DFT results

LDA run on Pb₄(BO₃)₂(SO₄) (P2₁/c) finished: a-axis length = 6.801 Å, b lattice parameter = 15.701 Å, unit cell dimension c = 9.398 Å, crystallographic angle β = 109.84 degrees
r²SCANh run on tetradymite-type Sb2Te2Se (R-3m) finished: a-axis length = 4.205 Å, unit cell dimension c = 31.444 Å; vs experiment: a = 4.178, c = 29.896 Å (rhombohedral tetradymite, 300 K, hexagonal setting, powder XRD)
r2SCAN run on RhSi (rhodium monosilicide) (P2₁/c) finished: a-axis length = 4.563 Å, b lattice parameter = 4.567 Å, unit cell dimension c = 5.584 Å, crystallographic angle β = 114.92 degrees; vs experiment: a = 4.589, b = 4.573, c = 5.524 Å (powder, on the paper's own axes)
vdW-DF3-opt2 run on half-Heusler ZrCoSb finished: a-axis length = 6.059 Å; vs experiment: a = 6.068 Å (MgAgAs type (half-Heusler))
PBE run on lead chlorapatite (Pb₅(PO₄)₃Cl) finished: a-axis length = 10.215 Å, unit cell dimension c = 7.382 Å; vs experiment: a = 9.99, c = 7.34 Å (apatite)
LAK run on skutterudite EuOs₄Sb₁₂ finished: a-axis length = 9.525 Å; vs experiment: a = 9.319 Å (X-ray diffraction)
PBEsol run on AgBiP₂Se₆ (R-3) finished: a-axis length = 6.604 Å, unit cell dimension c = 40.013 Å; vs experiment: a = 6.644, c = 39.636 Å (powder X-ray diffraction)
LDA run on CoCO3 (R-3c) finished: a-axis length = 4.528 Å, unit cell dimension c = 14.204 Å; vs experiment: a = 4.66, c = 15.08 Å (G0_1 type)
PBE0 run on brannerite-type magnesium metavanadate (C2/m) (remark: it relaxed far from the starting structure) finished: a-axis length = 9.932 Å, b lattice parameter = 3.497 Å, unit cell dimension c = 6.933 Å, crystallographic angle β = 98.64 degrees; vs experiment: a = 9.279, b = 3.502, c = 6.731 Å (powder, X-ray diffraction, on the paper's own axes)
BEEF-vdW run on Sr2PbO4-type cadmium orthostannate finished: a-axis length = 5.675 Å, b lattice parameter = 10.145 Å, unit cell dimension c = 3.254 Å; vs experiment: a = 5.546, b = 9.888, c = 3.193 Å (diffraction, on the paper's own axes)
BEEF-vdW run on kesterite-type copper zinc tin sulfide finished: a-axis length = 5.512 Å, unit cell dimension c = 11.007 Å; vs experiment: a = 5.424, c = 10.861 Å (kesterite)
B3LYP run on BiCu₃O₂(SeO₃)₂Cl francisite finished: a-axis length = 6.443 Å, b lattice parameter = 9.772 Å, unit cell dimension c = 7.443 Å; vs experiment: a = 6.354, b = 9.63, c = 7.22 Å (diffraction, on the paper's own axes)
r²SCAN+rVV10 run on AgSbO3 (Fd-3m) finished: a-axis length = 10.251 Å; vs experiment: a = 10.25 Å
revPBE+D3 run on B2 PdIn finished: a-axis length = 3.242 Å; vs experiment: a = 3.246 Å (CsCl type)
HSEsol run on ErBiW2O9 (Pnma) finished: a-axis length = 31.681 Å, b lattice parameter = 5.583 Å, unit cell dimension c = 3.888 Å; vs experiment: a = 32.112, b = 5.64, c = 3.958 Å (293 K, diffraction, on the paper's own axes)
optB86b-vdW run on fcc caesium finished: a-axis length = 7.506 Å
r²SCAN0 run on Be₃Al₂Si₆O₁₈ beryl finished: a-axis length = 9.163 Å, unit cell dimension c = 9.165 Å; vs experiment: a = 9.23, c = 9.19 Å (beryl)
HSE06 run on monoclinic diboron trisulfide (P2₁/c) finished: a-axis length = 4.740 Å, b lattice parameter = 10.892 Å, unit cell dimension c = 19.351 Å, crystallographic angle β = 92.08 degrees
r²SCAN0 run on β-strontium carbodiimide finished: a-axis length = 3.967 Å, unit cell dimension c = 15.034 Å; vs experiment: a = 3.973, c = 15.028 Å (293 K, diffraction)
LDA run on ZnMoO₄ (zinc molybdenum oxide) (P-1) finished: a-axis length = 6.934 Å, b lattice parameter = 8.140 Å, unit cell dimension c = 9.619 Å, unit-cell parameter α = 95.53 degrees, crystallographic angle β = 108.01 degrees, unit cell angle ∠(a, b) = 102.25 degrees
RPBE run on Tl₆SI₄ (P4/mnc) (remark: it relaxed far from the starting structure) finished: a-axis length = 10.271 Å, unit cell dimension c = 10.399 Å; vs experiment: a = 9.176, c = 9.588 Å (293 K, diffraction)
BLYP run on ZrSnS₃ (Pnma) (remark: it relaxed far from the starting structure) finished: a-axis length = 11.009 Å, b lattice parameter = 3.823 Å, unit cell dimension c = 15.795 Å; vs experiment: a = 9.188, b = 3.717, c = 13.839 Å (diffraction, on the paper's own axes)
PBE run on berthierite (FeSb₂S₄) finished: a-axis length = 11.292 Å, b lattice parameter = 3.638 Å, unit cell dimension c = 13.839 Å; vs experiment: a = 11.385, b = 3.765, c = 14.147 Å (orthorhombic berthierite, Pnma setting, powder XRD, on the paper's own axes)
r²SCANh run on Tl₂O (thallous oxide) (R-3m) finished: a-axis length = 3.528 Å, unit cell dimension c = 39.317 Å; vs experiment: a = 3.516, c = 37.84 Å (anti-CdI2 polytype, rhombohedral)